Computed values

1. Ti6CP2 (space group C2/m): r2SCAN single-crystal elastic constant C11 246 GPa, single-crystal elastic constant C12 111 GPa, single-crystal elastic constant C13 101 GPa, single-crystal elastic constant C22 285 GPa, single-crystal elastic constant C23 115 GPa, single-crystal elastic constant C33 304 GPa
2. BaGaON (space group No. 29): r2SCAN single-crystal elastic constant C11 169 GPa, single-crystal elastic constant C12 46.7 GPa, single-crystal elastic constant C13 76.7 GPa, single-crystal elastic constant C22 151 GPa, single-crystal elastic constant C23 38.9 GPa, single-crystal elastic constant C33 225 GPa
3. Sc3Ru2Si4 (space group C2/m): r2SCAN single-crystal elastic constant C11 199 GPa, single-crystal elastic constant C12 111 GPa, single-crystal elastic constant C13 71.6 GPa, single-crystal elastic constant C22 232 GPa, single-crystal elastic constant C23 88.4 GPa, single-crystal elastic constant C33 266 GPa
4. 3R-moly disulfide: r2SCAN+rVV10 single-crystal elastic constant C11 233 GPa, single-crystal elastic constant C12 61.9 GPa, single-crystal elastic constant C13 13.1 GPa, single-crystal elastic constant C33 44.7 GPa, single-crystal elastic constant C44 16.1 GPa, single-crystal elastic constant C14 3.8 GPa; vs lab value: C33 = 48.3 GPa (extrapolated to the bulk, at room temperature, by Raman spectroscopy of interlayer modes, on thin flakes of 2 to 13 layers), C44 = 16.9 GPa (3-layer polytype, Raman interlayer shear modes)